PET-OMat-S (machine-learned potential) predicts that V5Pt7 (space group C2/m) (remark: without LO-TO splitting) has a maximum zone-center phonon frequency (no LO-TO splitting) of 264 cm⁻¹. PET-MAD-S 1.6 (machine-learned potential) predicts that AuZn8 (space group I4/mmm) (remark: without LO-TO splitting) has a maximum zone-center phonon frequency (no LO-TO splitting) of 168 cm⁻¹. HSE06 hybrid DFT gives Lu2GeSe (space group R-3m) (remark: without LO-TO splitting) a maximum zone-center phonon frequency (no LO-TO splitting) of 203 cm⁻¹. DFT (PBEsol) predicts that BaMgAg2Au3 (space group C2) (remark: without LO-TO splitting) has a maximum zone-center phonon frequency (no LO-TO splitting) of 258 cm⁻¹. HSE06 hybrid DFT gives Ti2Co2Al (space group Immm) (remark: without LO-TO splitting) a maximum zone-center phonon frequency (no LO-TO splitting) of 399 cm⁻¹. rev-vdW-DF2 gives Ga2SeS (space group P-6m2) (remark: without LO-TO splitting) a maximum zone-center phonon frequency (no LO-TO splitting) of 335 cm⁻¹. Measurements on GaSe0.5S0.5 (alloy, layered hexagonal, P63/mmc) find a highest zone-centre phonon of 340 cm⁻¹ (Raman spectroscopy). DFT (PBEsol) predicts that PdCu2Cd2 (space group R-3m) (remark: without LO-TO splitting) has a maximum zone-center phonon frequency (no LO-TO splitting) of 191 cm⁻¹. HSE06+D3(BJ) predicts that C28H22O2S4 (space group P21/c) (at 1 GPa) (remark: doubtful: the cell isn't fully relaxed; without LO-TO splitting) has a maximum zone-center phonon frequency (no LO-TO splitting) of 3274 cm⁻¹. DFT (PBEsol) gives YPt2B2 (space group Fddd) (remark: without LO-TO splitting) a maximum zone-center phonon frequency (no LO-TO splitting) of 799 cm⁻¹. MACE-MPA-0 (machine-learned potential) predicts that InAsSTe2 (space group Imm2) (remark: without LO-TO splitting) has a maximum zone-center phonon frequency (no LO-TO splitting) of 189 cm⁻¹. DFT (PBEsol) predicts that SrB2PtO6 (space group R-3) (remark: without LO-TO splitting) has a maximum zone-center phonon frequency (no LO-TO splitting) of 1259 cm⁻¹. SevenNet-0+D3(BJ) (machine-learned potential) predicts that Cs2Li2ZrSe4 (space group C222) (remark: without LO-TO splitting) has a maximum zone-center phonon frequency (no LO-TO splitting) of 393 cm⁻¹.